Computed values

EAM (force field) gives TaW in Cmmm, orthorhombic ((100) plane strained biaxially by -3.6%, remaining dimensions unchanged) (remark: without LO-TO splitting) an ω_max(Γ) of 225 cm^-1.

LDA predicts that Al4B4N7P in Pm, monoclinic has a theoretical Eg of 0.29 eV.

LDA gives SnGe in P6_3mc, hexagonal (remark: doubtful: it includes the strain energy of another functional's geometry) an enthalpy of formation of 0.05 eV/atom.

LDA gives hexagonal close-packed ruthenium (at 7.5 gigapascals) a volume per atom of 12.9 Å3/atom. In experiments on Ru (P63/mmc) at ambient pressure, the volume is 13.57 Å³/atom (diffraction).

PBE+D3 predicts that defect chalcopyrite ZnGa2S4 in I-4 has a volume per atom of 20.8 Å3/atom.

LDA predicts that a 2D sheet of HfTaSn2S8 (biaxially strained in plane by -1.5%) has an electronic density of states near the Fermi level (within about 0.2 eV) of 0.131 states/eV per atom, an elastic strain energy of 4.937 meV/atom and a mean in-plane stress (σxx + σyy)/2 (negative in compression) of -1.480 N/m.

PET-OMAD-S (machine-learned potential) gives TiNiSi2 in P4/mmm, tetragonal ((110) plane strained biaxially by +1.5%, remaining dimensions unchanged) an elastic strain energy of 6.315 meV/atom and a half-trace of the in-plane stress tensor (compression negative) of 5.241 GPa.

PW91 predicts that Hf2HgN2 in P4mm, tetragonal (remark: doubtful: it includes the strain energy of another functional's geometry) has an enthalpy of formation of -0.77 eV/atom.

PET-MAD-S 1.6 (machine-learned potential) predicts that CaTiMoO6 in P312, trigonal (-1% [0001] uniaxial strain) has a volume per atom of 12.5 Å3/atom.

PBE gives VPt2Si2Ge in Fmmm, orthorhombic a lattice parameter a of 5.714 Å, a unit-cell parameter b of 5.747 Å and a length of lattice vector c of 25.20 Å.

MACE-MPA-0 (machine-learned potential) gives In2Al3PAs4 in Cm an enthalpy of formation of -0.38 eV/atom.

PET-OMAD-S (machine-learned potential) predicts that SrGa2 in P6/mmm (-0.8% uniaxial strain along [1-100]) has an elastic strain energy of 0.413 meV/atom and a uniaxial stress (+ tensile, − compressive) of -0.676 GPa.

r²SCAN predicts that TiCu in P63/mmc (remark: doubtful: it includes the strain energy of another functional's geometry) has an enthalpy of formation of 0.15 eV/atom. Measurements on TiCu (P4/nmm) find a formation enthalpy of -22.2 kJ/mol, or -0.115 eV/atom (powder, calorimetry).

HSE06@PBE predicts that KLiTaNbO6 in R3, rhombohedral has a theoretical Eg of 4.59 eV.

r²SCAN gives In2AlSb3 in I-4m2 (remark: doubtful: it includes the strain energy of another functional's geometry) an enthalpy of formation of -0.24 eV/atom.

PBEsol gives Cd4TeS3 in P-43m, cubic (+1.6% [111] uniaxial strain) (remark: without LO-TO splitting) an ω_max(Γ) of 264 cm^-1.